As measured, WFeO4 (P2/c) has an ordered moment of 4.75 μB (for Fe, 30 K, neutron powder diffraction). With PBE0, we obtain for wolframite-type WFeO4 a spin moment per Fe atom of 3.42 μ_B. With BLYP, we obtain for pyrite FeS2 (Pa-3) a spin moment per Fe atom of 0.00 μ_B. Calculations on marcasite-type FeSe2 (Pnnm) with r2SCAN0 yield a spin moment per Fe atom of 0.00 μ_B. In experiments on FeLuO3 (P63cm), the ordered moment is 2.84 μB (for Fe, 6 K, neutron diffraction). With BEEF-vdW, we obtain for orthorhombic FeLuO3 a spin moment per Fe atom of 3.63 μ_B. When Fe2SrAs2 (I4/mmm) is measured, the ordered moment is 0.94 μB (for Fe). Calculations on Fe2SrAs2 (I4/mmm) with PBE+D3 yield a spin moment per Fe atom of 1.62 μ_B. Calculations on FeGeO6H6 (P1) with B3LYP yield a spin moment per Fe atom of 3.51 μ_B. Calculations on orthoferrosilite (FeSiO3) with DFT (r2SCAN) yield a spin moment per Fe atom of 3.47 μ_B. Experiment gives FeBO3 (R-3c) an ordered moment of 4.7 μB (for Fe, 77 K). With r2SCAN+D3, we obtain for calcite-type FeBO3 (remark: D3 may have made this false) a spin moment per Fe atom of 3.96 μ_B. With r2SCAN+U, we obtain for orthorhombic FeTmO3 (remark: 4f moments left out) a spin moment per Fe atom of 3.93 μ_B. Calculations on terbium iron garnet (Fe5Tb3O12) with vdW-DF2 (remark: 4f moments left out) yield a spin moment per Fe atom of 3.56 μ_B. Measurements on Fe (Im-3m) find an ordered moment of 2.2 μB (bcc, for Fe, 0 K, neutron diffraction). Calculations on bcc Fe with RPBE yield a spin moment per Fe atom of 2.29 μ_B. Calculations on Fe7C3 (Pnma) with r2SCAN+rVV10 yield a spin moment per Fe atom of 2.43 μ_B.